DFT results

Calculations on a (11-20) slab of 4H-ZnS (slab thickness = 5.7 Å) with GGA-PBEsol yield a nearest-neighbor distance averaged over all atoms of 2.262 angstrom, a z_max − z_min of the slab's atomic positions of 4.061 angstrom and a minimum interatomic distance of 2.234 angstrom.
Calculations on Bi replacing Te in NbWSe3Te [P3m1, trigonal] (11.1% Bi substitution) with rVV10 yield an electronic DOS in a window of about ±0.4 eV centered on the Fermi energy of 0.398 states/eV per atom.
With GGA-PBE, we obtain for a (0 1 0) slab of MgSn2O3 (magnesium tin oxide) [P21/m, monoclinic] (slab thickness = 6.0 Å) a surface formation energy of 0.57 J m⁻².
With GFN1-xTB (tight binding), we obtain for gamma-CuBr a V/N of 24.5 Å3/atom. In the lab, it shows a volume of 23.03 Å³/atom (diffraction).
Calculations on a neutral Ge vacancy (site 3 of 3) in ordered Ge0.375Si0.625 [Cm, monoclinic] (32-atom simulation cell) with r²SCAN yield a total spin moment ms of the cell of 1.991 Bohr magnetons and a largest atomic spin magnetic moment of 0.125 Bohr magnetons.
With r²SCAN, we obtain for a (1 1 0) slab of B3 AlAs (slab thickness = 10.1 Å) an electron affinity χ of 4.49 eV. Experimentally, AlAs (F-43m) has an electron affinity of 3.5 eV (300 K).
Calculations on Sn6Ge8Si3C3 [Pm] with DFT-LDA yield a Sn3Ge4Si3–Sn3Ge4C3 mixing energy (R3m endmembers as reference) of 43.25 meV atom⁻¹.
Calculations on a sheet of WSSe [P-3m1] (4 layers) with HSE yield an electron affinity χ of 4.21 eV.
Calculations on ordered Ga0.5Al0.5N [P3m1, trigonal] with DFT-LDA yield a cell parameter a of 3.124 angstrom, a unit-cell edge length c of 5.061 angstrom, a density of 4.842 g/cm³, a nearest-neighbor distance averaged over all atoms of 1.896 angstrom and a minimum interatomic distance of 1.887 angstrom.
With GGA-PBE, we obtain for a (11-20) slab of WC-type NbN [P-6m2, hexagonal] (slab thickness = 5.9 Å) (remark: doubtful: it includes the strain energy of another functional's geometry) a surface formation energy of 2.84 J m⁻².
Calculations on Pt3NiAl4 [R3] with GGA-PBEsol yield a cell parameter a of 6.805 angstrom and a unit-cell edge length c of 8.315 angstrom.
With GGA-PBEsol, we obtain for a (0001) slab of Fe2O3 (iron oxide) [R-3c, rhombohedral] (slab thickness = 6.6 Å) an E_vac − EF of 4.09 eV. Experiment gives Fe2O3 (α, R-3c) a work function of 5.4 eV (single crystal, (0001) face, polished and annealed).
With PET-OMat-S (machine-learned potential), we obtain for Sc substituting for Ti (15-fold site) in Ti7Nb3Si6 [P-62m] (1 in 14) an energy of substitution of 0.05 eV.
With r²SCAN, we obtain for a neutral Ge vacancy (site 4 of 7) in ordered Sn0.125Ge0.875 [P3m1, trigonal] (supercell size: 32 atoms, chemical potential limit: Sn-rich) an E_f of 2.48 eV.
With GGA-PBEsol, we obtain for the (010) surface of BiSI [Pnma] (8.3 Å film) an ionisation energy of 5.96 eV. As measured, BiSI (Pnma) has an ionisation energy of 6.1 eV (approximate; BiOI contamination observed on sample surface).
With GGA-PBE, we obtain for a sheet of GeSb2Se2Te2 a calculated largest energy gap near the Fermi level of 0.435 eV and a calculated gap between the highest occupied and lowest unoccupied levels of 0.435 eV.
Calculations on the (11-20) surface of CdHgTe2 [P3m1] (4.5 Å film) with optB88-vdW yield an ionisation energy of 5.40 eV.
Calculations on CoNiO3 (cobalt nickel oxide) [R3c, rhombohedral] with HSE yield a largest atomic spin magnetic moment of 1.193 Bohr magnetons.
Calculations on bcc W with MACE-MPA-0 (machine-learned potential) yield a polycrystalline P-wave velocity of 5.462 km s⁻¹, a shear sound speed (polycrystalline) of 2.812 km s⁻¹ and a θD^el of 372.0 K. When it is measured, the longitudinal speed of sound is 5174 m/s (bcc, 298 K), the transverse speed of sound is 2890 m/s (298 K, annealed) and the Debye temperature is 315 K (bcc, calorimetric).
Calculations on a neutral Cd vacancy in hexagonal CdTe (supercell size: 36 atoms, chemical potential limit: Te-rich) with GGA-PBE (remark: doubtful: it includes the strain energy of another functional's geometry) yield an E_f of 1.43 eV.
Calculations on a (11-20) slab of La2YLuO6 (lanthanum yttrium lutetium oxide) [P3m1, trigonal] (slab thickness = 3.8 Å) with GGA-PBE yield an electron affinity χ of 1.64 eV.
Calculations on C substituting for N in TiN [I4/mmm] (under -0.75% of biaxial strain in the (001) plane, 1 in 16) with GGA-PBEsol yield an electronic DOS in a window of about ±0.4 eV centered on the Fermi energy of 0.395 states/eV per atom.
With RPBE, we obtain for α-WO3 [P4/nmm, tetragonal] a V/N of 14.7 Å3/atom. Experiment gives it a volume of 13.83 Å³/atom (diffraction).
Calculations on a sheet of α-GeSe [Pnma] (2 layers) with rev-vdW-DF2 yield an electron effective mass m* of 0.17 m0.
Calculations on In2GaTe2Se [P3m1] with GGA-PBEsol yield a cell parameter a of 4.198 angstrom and a unit-cell edge length c of 10.27 angstrom.
Calculations on S replacing N (site 2 of 4) in Si2GeN4 [P21/m, monoclinic] (1/16 substitution) with GGA-PBEsol (remark: doubtful) yield an energy of substitution of 4.43 eV.
With GGA-PBE, we obtain for vanadium replacing Pt (site 1 of 3) in a sheet of ordered PtS0.25Se1.75 (1/8 substitution) an energy of substitution of -0.37 eV.
With GGA-PBE, we obtain for alpha-cristobalite GeO2 a V/N of 15.1 Å3/atom. When GeO2 (P42/mnm) is measured, the volume is 9.23 Å³/atom (diffraction).
With r²SCAN, we obtain for GeSc2Se2Te2 [Imm2, orthorhombic] a calculated minimum direct band gap of 0.528 eV.
Calculations on the neutral Ni self-interstitial in Ti2RuNiSi2 (titanium ruthenium nickel silicide) [R-3m, rhombohedral] (24-atom simulation cell) with DFT-LDA yield a largest displacement magnitude among host-lattice atoms of 2.817 angstrom.
With GGA-PBE, we obtain for a (1 1 0) slab of rutile ZnF2 [P42/mnm, tetragonal] (slab thickness = 13.3 Å) an ionisation energy of 8.15 eV.
Calculations on the (100) surface of LaTaO4 [I-4m2] (10.0 Å film) with r²SCAN yield an ionisation energy of 5.68 eV.